Computed values

## monoclinic Na3SbO4 (P2/c)
r2SCAN results
mean atomic volume: 12.1 Å3/atom
lab value: volume = 12.21 Å³/atom (diffraction)

## monoclinic BaMg3SiN4 (Cm)
r2SCANh results
mean atomic volume: 13.0 Å3/atom

## tetragonal Rb3Ag2F6 (I4/mmm)
r2SCAN results
mean atomic volume: 19.1 Å3/atom

## rhombohedral Y2MoRu3 (R-3m)
r2SCAN+rVV10 results
mean atomic volume: 18.0 Å3/atom

## orthorhombic Ba7SiN6 (Pbcn)
r2SCAN results
mean atomic volume: 21.5 Å3/atom

## Zr2CS MAX phase
PBEsol results
mean atomic volume: 15.0 Å3/atom
lab value: volume = 15.12 Å³/atom (diffraction)

## hexagonal Nb4GaC3 (P63/mmc)
r2SCAN+rVV10 results
mean atomic volume: 12.8 Å3/atom

## cubic ordered Hf0.75Zr0.25C (Pm-3m)
PBEsol results
mean atomic volume: 12.3 Å3/atom

## rhombohedral Tb7RhBr12 (R-3)
HSE06 results
mean atomic volume: 33.3 Å3/atom

## orthorhombic Ag2HgSnSe4 (Pmn21)
HSE06+D3 results
mean atomic volume: 26.9 Å3/atom
lab value: volume = 27.13 Å³/atom (diffraction)

## rhombohedral MnCo5Al4 (R-3m)
r2SCAN results
mean atomic volume: 11.4 Å3/atom

## triclinic AuSeO3 (P-1)
r2SCAN+rVV10 results
mean atomic volume: 15.2 Å3/atom

## LaAg10Al2 (C2/m), no spin
r2SCAN results
mean atomic volume: 18.6 Å3/atom

## trigonal Sc3Sb2Se (P-3m1)
r2SCAN+rVV10 results
mean atomic volume: 23.4 Å3/atom

## C14 WFe2
r2SCAN results
mean atomic volume: 12.9 Å3/atom

## monoclinic CdGa4Sb4S (Cm)
r2SCAN+rVV10 results
mean atomic volume: 27.7 Å3/atom